Simulation summary

TASK gives Ge$_{2}$SeTe (Pmc2$_{1}$) a m$_{e}$* of 0.24 m0.
WC gives BC2V6 (R-3) a calculated band gap of 0.00 eV.
r2SCAN meta-GGA predicts that a neutral Al monovacancy (V$_\text{Al}$) (site 1 of 4) in Ti$_{2}$TaRuAl$_{4}$ (Pmm2) (32-atom supercell) has an average DOS within approximately ±0.4 eV of the Fermi level of 0.645 states/eV per atom.
DFT (PBEsol) predicts that Ni-site Pd (Pd$_\text{Ni}$) in YNi$_{4}$Zn$_{8}$ (C2/m) (1-in-8 replacement) has an average DOS within approximately ±0.4 eV of the Fermi level of 0.509 states/eV per atom.
DFT (PBEsol) gives a neutral Ar interstitial in Mg2Pt6B (P4/mmm) (36-atom cell) an average DOS within approximately ±0.4 eV of the Fermi level of 0.491 states/eV per atom.
MS1 predicts that Li-site Mg (Mg$_\text{Li}$) in LiInP$_{2}$O$_{7}$ (P2$_{1}$) (1-in-6 replacement) has a net spin magnetic moment per cell of 1 μB and a maximum spin magnetic moment on a single atom of 0.502 μB.
vdW-DF-cx gives Se-site P (P$_\text{Se}$) (site 1 of 2) in NbSe$_{2}$Br$_{2}$ (C2/m) (1-in-20 replacement) (remark: doubtful) a calculated largest energy gap near the Fermi level of 0.509 eV.
DFT-LDA gives TiP$_{2}$O$_{6}$F$_{2}$ (P$\bar{3}$) (remark: doubtful: it includes the strain energy of another functional's geometry) an enthalpy of formation of -2.84 eV atom⁻¹.
DD-RSH-CAM gives Ga-site Pb (Pb$_\text{Ga}$) in rhombohedral LaGaO$_{3}$ (R$\bar{3}$c) (1-in-8 replacement) a calculated largest energy gap near the Fermi level of 2.806 eV, a calculated HOMO-LUMO energy gap ΔE$_{HL}$ of 1.772 eV, a net spin magnetic moment per cell of 1 μB and a maximum spin magnetic moment on a single atom of 0.229 μB. In the lab, undoped LaGaO3 (Pnma) shows a band gap of 4.4 eV.
HSE06@PBE predicts that the (100) surface of Zn3SSeTe (Imm2) (8.1 Å film) has a calculated direct band gap of 2.430 eV.
mBEEF gives a neutral Se monovacancy (v$_\text{Se}$) (site 2 of 2) in Mo$_{3}$VS$_{6}$Se$_{2}$ (Cm) (24-atom supercell, referenced to the pure elements) (remark: doubtful: it includes the strain energy of another functional's geometry) a defect formation enthalpy ΔH$_{f}$ of 2.42 eV.
TASK predicts that the In$_{2}$PBi (110) surface (I$\bar{4}$2d) (slab thickness = 8.9 Å) has a conduction band minimum below the vacuum level of 3.40 eV.
SCAN+rVV10 predicts that Ni$_{4}$InSn$_{6}$ (I$\bar{4}$2m) (remark: doubtful: it includes the strain energy of another functional's geometry) has an enthalpy of formation of -0.08 eV atom⁻¹.
r2SCAN meta-GGA gives the (11-20) surface of V4C3 (R-3m) (4.3 Å film) a surface energy σ of 3.38 J/m².
r2SCAN meta-GGA gives La$_{2}$Y$_{3}$LuO$_{9}$ (P3m1) a unit-cell parameter a of 3.741 Å and a c-axis lattice parameter of 17.78 Å.
DFT-LDA predicts that the RbAuSeS$_{2}$ (100) surface (C2/c) (slab thickness = 12.1 Å) (remark: doubtful: the cells may differ in a second way, such as a distortion that only some of them made, so their differences needn't come from the stated change) has a conduction band minimum below the vacuum level of 3.57 eV.